- ThSbN (P4/nmm, #129): DFT (r2SCAN) cell volume per atom 21 Å3/atom
- NaMnTe2 (Fd-3m, #227): DFT (r2SCAN) cell volume per atom 27 Å3/atom
- Ca2CuO2Br2 (I4/mmm, #139): r2SCAN+rVV10 cell volume per atom 18 Å3/atom; vs measured: volume = 18.52 Å³/atom (diffraction)
- TiFe5Si2 (I41/amd): DFT-PBE cell volume per atom 11 Å3/atom
- LuAl2B6 (Pmma, #51): DFT-PBE cell volume per atom 9 Å3/atom
- Pb3HgBr6 (C2/m, #12): r2SCAN+rVV10 cell volume per atom 31 Å3/atom
- Li4CaAs2 (R-3m, #166): r2SCAN+rVV10 cell volume per atom 18 Å3/atom
- Pd2Sb (Pnma, #62): DFT (r2SCAN) cell volume per atom 17 Å3/atom